Calculated properties

orthorhombic TiHfSi2 [Pmc21] | r²SCAN | average QTAIM atomic volume of Hf: 14.3 Å^3 | average QTAIM atomic volume of Ti: 11.1 Å^3 | average QTAIM atomic volume of Si: 19.2 Å^3
cubic Pt4MgCa [F-43m] | r²SCAN | Ca 3d PDOS at E_F (states/eV/Ca atom): 0.76 | Pt 5d PDOS at E_F (states/eV/Pt atom): 0.85
monoclinic Ta2K3AsSe11 [Cc] | r2SCAN+rVV10 | electron effective mass: 1.30 m0
Ti2NiIr2AuAl2 [P-4m2] | r²SCAN | ε″ (interband, 0.5 eV): 37 | ε″ (interband, 0.75 eV): 29 | ε″ (interband, 1 eV): 31 | ε″ (interband, 1.25 eV): 32 | ε″ (interband, 1.5 eV): 33 | ε″ (interband, 2 eV): 24
Sc3AgZn8 [P3m1] | r²SCAN | width of the photon-energy range with hyperbolic dispersion: 0.00 eV | average interband ε₂ between 800 and 2500 nm: 46
monoclinic VMgAs2O7 [P21/c] | r2SCAN+U shifted to the HSE06 gap | real part of the refractive index at 589 nm with the electric field 5° off the a axis: 1.88 | refractive index n for 589 nm light polarised almost normal to the a–b plane: 1.94 | refractive index at 589 nm for light polarized along b: 1.96
tetragonal Ti2Y2O5Se2 [I4/mmm] | r²SCAN | electric field gradient V_zz at Se: 3.52 ×10²¹ V/m² | asymmetry parameter of the electric field gradient at Se: 0.00
NaZnHf2F11 [C2/m] | r²SCAN | electron density-of-states effective mass: 1.3 m0 | effective density of states in the conduction band at 300 K: 3.6e+19 per cm³ | energy difference between the first and second conduction bands: 0.07 eV | hole effective mass m_h*: 3.6 m0 | density-of-states mass m_d* for holes: 13 m0 | effective DOS N_v (T = 300 K): 1.2e+21 per cm³
orthorhombic FeMn3P2 [Pmc21] | r²SCAN | ρλ product along the least favorable axis: 41.2 ×10⁻¹⁶ Ω m²
hexagonal InTe (indium(II) telluride) [P63/mmc] | r2SCAN + SOC | r2SCAN-calculated gap including spin-orbit effects: 0.59 eV [experimental value: InTe (P63/mmc): band gap 2.1 eV (film, 1 layer, scanning tunnelling spectroscopy)]
cubic AgLaSrGe [F-43m] | r²SCAN | shortest La–Ag distance: 3.30 Å | shortest Sr–Ag distance: 3.30 Å | shortest Sr–Ge distance: 3.30 Å
monoclinic YCsSiO4 [P21/m] | r²SCAN | electron density-of-states effective mass: 0.52 m0 | effective density of states in the conduction band at 300 K: 9.4e+18 per cm³ | energy difference between the first and second conduction bands: 0.76 eV | hole effective mass m_h*: 4.5 m0 | density-of-states mass m_d* for holes: 7.3 m0 | effective DOS N_v (T = 300 K): 5e+20 per cm³